{"compound": "chalcopyrite cadmium silicon diarsenide", "space_group": "I-42d", "method": "PBEsol", "remark": "without LO-TO splitting", "highest optical phonon frequency at Γ [cm-1]": 381}
{"compound": "tungsten titanium nitride (WTiN)", "space_group": "Pmn21", "method": "PET-OMat-S (machine-learned potential)", "remark": "without LO-TO splitting", "highest optical phonon frequency at Γ [cm-1]": 632}
{"compound": "TiMoAl2 intermetallic", "space_group": "I4/mmm", "method": "PET-OMat-S (machine-learned potential)", "remark": "without LO-TO splitting", "highest optical phonon frequency at Γ [cm-1]": 327}
{"compound": "scandium indium nitride (Sc2InN3)", "space_group": "I4/mmm", "method": "PBEsol", "remark": "without LO-TO splitting", "highest optical phonon frequency at Γ [cm-1]": 571}
{"compound": "cadmium(II) chloride", "space_group": "R-3m", "system": "uniaxial [11-20] strain of +0.8%", "method": "PBE+D3(BJ)", "remark": "without LO-TO splitting", "highest optical phonon frequency at Γ [cm-1]": 223}
{"compound": "CaWO4", "space_group": "I41/a", "method": "PET-OMAD-S (machine-learned potential)", "remark": "without LO-TO splitting", "highest optical phonon frequency at Γ [cm-1]": 897, "measured": "highest zone-centre phonon = 911 cm⁻¹ (room-temperature Raman scattering)"}
{"compound": "δ-tungsten monocarbide", "system": "under 2.5 GPa pressure", "method": "PET-OMat-S (machine-learned potential)", "remark": "without LO-TO splitting", "highest optical phonon frequency at Γ [cm-1]": 619}
{"compound": "ZnMgSSe", "space_group": "P3m1", "method": "PET-OMAD-S (machine-learned potential)", "remark": "without LO-TO splitting", "highest optical phonon frequency at Γ [cm-1]": 343}
{"compound": "hcp ruthenium metal", "space_group": "P63/mmc", "system": "under 9 GPa pressure", "method": "GFN1-xTB (tight binding)", "remark": "without LO-TO splitting", "highest optical phonon frequency at Γ [cm-1]": 233}
{"compound": "calcite-type gallium orthoborate", "method": "PET-OMAD-S (machine-learned potential)", "remark": "without LO-TO splitting", "highest optical phonon frequency at Γ [cm-1]": 1223}
{"compound": "GaAl2N2As", "space_group": "I-4m2", "method": "PET-MAD-S 1.6 (machine-learned potential)", "remark": "without LO-TO splitting", "highest optical phonon frequency at Γ [cm-1]": 626}
{"compound": "Cu3Sn intermetallic", "space_group": "Pm-3m", "method": "PBEsol", "remark": "without LO-TO splitting", "highest optical phonon frequency at Γ [cm-1]": 205}